Cd3Zn2Se4Te (Cm) | vdW-DF3-opt1 (remark: doubtful: it includes the strain energy of another functional's geometry) | enthalpy of formation -0.54 eV atom⁻¹
LiNa2BiBr6 (R3) | r2SCAN | enthalpy of formation -1.51 eV atom⁻¹
SrPtP (P-6m2) | HSE06 | calculated VBM–CBM gap 0.00 eV
Bi2SbS (R-3m) | r2SCAN | DOS near E_F (about ±0.2 eV) 0.537 states/eV per atom | mean Fermi speed 9.528 10⁵ m/s
NbMo4Si (Amm2), uniaxial [001] strain of -1% | PET-OMat-S (machine-learned potential) | lowest optical phonon frequency at Γ (imaginary shown as negative) 91.22 cm^-1
AgHg2Cu3 (P-3m1) | HSE06 | DOS near E_F (about ±0.2 eV) 0.256 states/eV per atom
Na2PdS2 (Immm) | PET-OMat-S+D3(BJ) (machine-learned potential) | modulus of rigidity (Hill average) 17.70 GPa | Young's modulus (Voigt–Reuss–Hill average) 47.19 GPa | Hill-averaged Poisson ratio 0.333 | v_L (polycrystal) 4.320 km/s | polycrystalline transverse sound velocity 2.162 km/s | Debye temperature from elastic constants 270.6 K
Ba2SrCl6 (P-62m), [1-100], [0001] shear strain component = +1.5% | EV93 | relative permittivity ε_r (electronic contribution, averaged over directions) 3.061 | mean long-wavelength refractive index 1.750
LaTi2GaC (P4/mmm) | SCAN+rVV10 | magnetization M 0.28 Bohr magnetons per atom
Sn3SeS (Cmcm) | r2SCAN (remark: without LO-TO splitting) | ω_max(Γ) 212 cm^-1
K3Cu3As2 (R-3m) | PBEsol | V/N 23.8 Å3/atom
CdPbSTe (Pmm2) | HSE06 | incompressibility 31 GPa
Ba2CuAuO4 (P4/mmm) | LDA | DOS near E_F (about ±0.2 eV) 0.749 states/eV per atom | largest single-site spin moment (m_max) 0.001 μ_B
TiIrRhGa (I-4m2) | AM05 | calculated VBM–CBM gap 0.00 eV
CsSnH (Ama2) | BEEF-vdW (remark: without LO-TO splitting) | ω_max(Γ) 1443 cm^-1
Ni2In3 (P-3m1), (11-20) biaxial strain, ε_∥ = +2%, ε_⊥ = 0 | BLYP | DOS near E_F (about ±0.2 eV) 0.344 states/eV per atom
InTlBi2 (I-42d) | PET-MAD-S 1.6 (machine-learned potential) | lowest optical phonon frequency at Γ (imaginary shown as negative) 14.75 cm^-1
SnZnHg4Se4Te2 (Cm), at 4 GPa | r2SCAN | lowest optical phonon frequency at Γ (imaginary shown as negative) 13.47 cm^-1
SrSb2Sc2O7 (R32) | HSE06 | calculated E_g^dir 4.929 eV
Ba3InO (Pm-3m) | PBEsol | incompressibility 36 GPa
ZrSHCl (R3m), +2.4% uniaxial strain along [1-100], other dimensions held | r2SCAN+rVV10 | calculated E_g^dir 2.433 eV
NiAuAg2 (R3m) | r2SCAN | lowest optical phonon frequency at Γ (imaginary shown as negative) 49.22 cm^-1
Nb3RuCN2 (Immm) | MACE-MPA-0 (machine-learned potential) | enthalpy of formation -0.62 eV atom⁻¹
Ti2AgNiAl2 (P-6m2) | OFR2 | DOS near E_F (about ±0.2 eV) 0.931 states/eV per atom
KCuCl2 (I-42d), (001) biaxial strain, ε_∥ = +1.5%, ε_⊥ = 0 | MS1 | ΔE vs. the undeformed cell 1.299 meV atom⁻¹ | mean in-plane normal stress in the tension-positive convention 1.049 GPa
BeCdSe2 (C2) | LDA | V/N 21.3 Å3/atom
MgHgGe2As4 (I-4) | PET-OMAD-S (machine-learned potential) | lowest optical phonon frequency at Γ (imaginary shown as negative) 31.59 cm^-1
Mg3Ni2Cu (Cmmm) | EAM (force field) | lowest optical phonon frequency at Γ (imaginary shown as negative) -71.26 cm^-1
NaSrP (R-3m) | PBEsol (remark: doubtful) | m_h* (harmonic average over directions) 0.568 m₀
LiAlS2 (lithium aluminum disulfide) (P-3m1) | PBEsol | calculated E_g^dir 3.342 eV
Pt (platinum), +2.25% (111) biaxial strain | optB86b-vdW | V/N 15.7 Å3/atom; vs expt.: unstrained Pt (Fm-3m): volume 15.08 Å³/atom (diffraction)
AgAlSe2 (silver aluminium selenide) (P3m1), -1.5% (0001) biaxial strain | r2SCAN | ΔE vs. the undeformed cell 4.215 meV atom⁻¹ | mean in-plane normal stress in the tension-positive convention -2.114 GPa